DFT results

Q: What does PBEsol give for Ag2AlGaO4 (P2/m)?
A: The Voigt–Reuss–Hill shear modulus is 56.38 GPa, the aggregate Young's modulus Y (VRH) is 151.7 GPa, the ν_VRH is 0.345, the speed of sound (longitudinal, polycrystalline) is 5.908 km s⁻¹ and the shear sound speed (polycrystalline) is 2.872 km s⁻¹.

Task: estimate the WC result for tetragonal perovskite SrZrO3 (at 3 gigapascals).
Answer: calculated band gap 3.7 eV

Task: estimate the MACE-MPA-0 (machine-learned potential) result for NbPt6Sn (No. 123) (remark: without LO-TO splitting).
Answer: highest Γ-point phonon frequency 199 cm^-1

Q: What does PET-MAD-S 1.6 (machine-learned potential) give for In2AlBAs4 (Amm2)?
A: The bulk modulus B0 is 68 GPa.

Task: estimate the LAK result for Ga2Al3BAs6 (Cm).
Answer: mh* (harmonic average over directions) 0.226 m0

Task: estimate the r2SCAN result for willemite-II Si3N4 (I-43d) (+0.5% biaxial strain in the (001) plane).
Answer: energy relative to the unstrained structure 0.509 meV atom⁻¹ and average in-plane normal stress (+ tensile, − compressive) 1.998 GPa

Q: What does HSE06 give for RaCr2Bi2 (No. 139) (at 2 gigapascals)?
A: The DOS near EF (about ±0.2 eV) is 0.323 states/eV per atom and the maximum site-projected spin moment is 3.988 Bohr magnetons.

Q: What does HSE06 give for Rb3NbSe3Te (No. 36) (Cm ordering, 40% unlike pairs)?
A: The density is 3.799 g/cc, the average nearest-neighbor distance is 2.818 angstrom, the a-axis lattice constant is 10.83 angstrom, the length of lattice vector b is 13.14 angstrom and the cell length c is 8.768 angstrom.

Task: estimate the PBEsol result for Sc4Mn2Fe2Si3Ge (No. 6) (+3% (010) biaxial strain, out-of-plane dimension fixed).
Answer: net magnetic moment μ 0.4 μB/atom

Q: What does rVV10 give for C4H16Cl6N2Pt (No. 71) (at 8 gigapascals)?
A: The average volume per atom is 10 Å^3/atom.

Q: What does rev-vdW-DF2 give for SrPbZn2O2S2 (P3m1) (-1.2% uniaxial strain along [11-20])?
A: The calculated band gap is 2.2 eV.

Task: estimate the BLYP result for NiO (I4/m).
Answer: average volume per atom 11 Å^3/atom
When NiO (Fm-3m) is measured, the volume is 9.12 Å³/atom (diffraction).

Q: What does r2SCAN give for RhLiZnGa (No. 6) (+2.25% strain along [001], no Poisson relaxation)?
A: The average nearest-neighbor distance is 2.479 angstrom and the shortest Rh–neighbor distance in the first coordination shell is 2.512 angstrom.

Q: What does PBEsol+DMFT give for PtCuO2 (No. 166)?
A: The calculated band gap is 0.0 eV.

Task: estimate the PET-OMat-S (machine-learned potential) result for ordered Ge1.5Si1.5C2 (No. 44) ([010], [100] shear strain component = +1.5%).
Answer: energy relative to the unstrained structure 0.715 meV atom⁻¹ and shear stress component 1.115 GPa

Q: What does PBEsol give for AgGa2PSe2 (No. 119) (biaxial ε∥ = +0.5%, (001) plane)?
A: The average volume per atom is 23 Å^3/atom.

Q: What does HSE06 give for Cu2NiAl3 (No. 123) (remark: doubtful: it includes the strain energy of another functional's geometry)?
A: The E_form is -0.4 eV atom⁻¹.

Q: What does PBEsol give for PtZn7Ni (No. 42) (using the PtZn7Ag cell parameters)?
A: The DOS near EF (about ±0.2 eV) is 0.333 states/eV per atom, the Voigt–Reuss–Hill shear modulus is 26.87 GPa, the aggregate Young's modulus Y (VRH) is 73.16 GPa, the ν_VRH is 0.361, the speed of sound (longitudinal, polycrystalline) is 3.655 km s⁻¹ and the shear sound speed (polycrystalline) is 1.702 km s⁻¹.

Q: What does PBEsol give for CsCl-type BaS?
A: The mh* (harmonic average over directions) is 0.426 m0.

Task: estimate the vdW-DF-cx result for Ca3PbSe4 (No. 123).
Answer: bulk modulus B0 52 GPa

Task: estimate the BEEF-vdW result for C8H10ClN3O (No. 2).
Answer: average volume per atom 11 Å^3/atom
As measured, it has a volume of 10.06 Å³/atom (150 K, diffraction).

Task: estimate the SOGGA result for PtNi3S6 (No. 146).
Answer: calculated band gap 0.0 eV

Q: What does PET-OMAD-S (machine-learned potential) give for V3W4 (No. 148)?
A: The average volume per atom is 14 Å^3/atom.

Task: estimate the r2SCAN result for MnAgCu2 (R-3m) (at 5 GPa).
Answer: a-axis lattice constant 4.227 angstrom, cell length c 10.38 angstrom, density 8.989 g/cc, average nearest-neighbor distance 2.587 angstrom, shortest Mn–neighbor distance in the first coordination shell 2.587 angstrom and distance from Mn to its farthest first-shell neighbor 2.603 angstrom

Q: What does HSE06 give for V6NO (No. 148) (using the Ti6NO cell parameters)?
A: The DOS near EF (about ±0.2 eV) is 0.508 states/eV per atom.

Q: What does HSE06 give for Ir3Rh3Al2 (No. 47) (remark: without LO-TO splitting)?
A: The highest Γ-point phonon frequency is 295 cm^-1.

Task: estimate the r2SCAN result for Mg2PbO4 (No. 12).
Answer: density 6.250 g/cc, average nearest-neighbor distance 1.997 angstrom, a-axis lattice constant 11.13 angstrom, length of lattice vector b 3.264 angstrom, cell length c 5.146 angstrom and angle β between the conventional lattice vectors a and c 114.6 degrees

Task: estimate the WC result for PbZrO3 (No. 167).
Answer: CBM effective mass 0.39 m0

Task: estimate the AM05 result for Fe3Ge (Pm-3m) (spins up-up-down).
Answer: net magnetic moment μ 0.5 μB/atom
Experimentally, Fe3Ge (cubic, Pm-3m) has a saturation moment per atom of 1.65 μB.

Task: estimate the PBEsol+SOC result for VNi2Si3 (No. 115).
Answer: DOS near EF (about ±0.4 eV) 0.661 states/eV per atom

Q: What does PBEsol give for Cd2Zn3Se3Te2 (No. 160) (at 1.5 gigapascals)?
A: The average volume per atom is 26 Å^3/atom.

Q: What does SevenNet-0+D3(BJ) (machine-learned potential) give for Y2InGaC2O2 (No. 156)?
A: The bulk modulus B0 is 151 GPa.